First-principles data

Calculations on CdPtF6 (cadmium platinum fluoride) (P-31c) with SOGGA11 yield a calculated energy band gap of 2.54 eV. Calculations on In6P4SbAs (C222) with evGW@r²SCAN yield a calculated energy band gap of 0.70 eV. With mBEEF, we obtain for CoPtGeSi (Pmc2_1) (+3.6% shear strain between [001] and [100]) a calculated energy band gap of 0.00 eV. With PBEsol, we obtain for MgCd2Hg2S5 (magnesium cadmium mercury sulfide) (R3m) (at 2 GPa) a calculated energy band gap of 0.46 eV. With HSE06, we obtain for Mo2GaC MAX phase (P6_3/mmc) (-2.4% uniaxial strain along [0001]) a calculated energy band gap of 0.00 eV. In the lab, unstrained Mo2GaC (MAX phase, P63/mmc) shows a band gap of 0 eV (a metal, no gap). Calculations on CuPt-ordered In2AsSb with v2-sregTM yield a calculated energy band gap of 0.00 eV. Experiment gives InAs0.50Sb0.50 (alloy, zinc blende, F-43m) a band gap of 0.11 eV (film, 5 K, magneto-infrared transmission). With r²SCAN+rVV10, we obtain for titanium monoboride (Pnma) (+4.5% uniaxial strain along [100]) a calculated energy band gap of 0.00 eV. As measured, unstrained TiB (Pnma) has a band gap of 0 eV (a metal, no gap). Calculations on HfPtS3Te (P3m1) with HSE12s yield a calculated energy band gap of 0.79 eV. Calculations on LuInSe2 (lutetium indium selenide) (R-3m) with optB88-vdW+U yield a calculated energy band gap of 0.50 eV. Calculations on hexagonal gallium(II) sulfide with r²SCAN+rVV10 yield a calculated energy band gap of 2.02 eV. Experiment gives it a band gap of 2.55 eV (derivative of transmittance and reflectance spectra). With mBJ, we obtain for thionyl chloride (P2_1/c) (at 4 GPa) a calculated energy band gap of 4.51 eV. With rev-vdW-DF2, we obtain for Pb3Mg2S5 (lead magnesium sulfide) (R3m) a calculated energy band gap of 1.53 eV. With HSE06, we obtain for NiPtBi3 intermetallic (P2_1/m) a calculated energy band gap of 0.00 eV. Calculations on Ru3NiAl4 intermetallic (Cmmm) (+1.6% uniaxial strain along [001], other dimensions held) with r2SCAN yield a calculated energy band gap of 0.00 eV. Calculations on CdSnO2 (cadmium tin oxide) (Pmm2) (at 8 GPa) with PBEsol+D3(BJ) yield a calculated energy band gap of 0.18 eV. Calculations on C7H8N4S (P2_1) with GW (G0W0@r²SCAN) yield a calculated energy band gap of 4.92 eV. Calculations on RbSbSeTe (R3m) with HSE06 yield a calculated energy band gap of 1.26 eV. Calculations on antiperovskite Cr3SnN with r2SCAN yield a calculated energy band gap of 0.00 eV. Calculations on Ca4AgPd3Zn2 (C2) with AM05 yield a calculated energy band gap of 0.00 eV. Calculations on W2Co3Al3 (P4mm) with GAM yield a calculated energy band gap of 0.00 eV. Calculations on Mg2Pt4AlGa3 (C2/c) with r2SCAN yield a calculated energy band gap of 0.00 eV. Calculations on Cd3Zn2Se2Te3 (R3m) with TASK yield a calculated energy band gap of 1.60 eV. Calculations on Sc2Sb2Se3Te3 (Pm) (at 1 GPa) with HSEsol yield a calculated energy band gap of 0.61 eV. Calculations on InAl4NAs4 (Imm2) with r2SCAN yield a calculated energy band gap of 0.66 eV.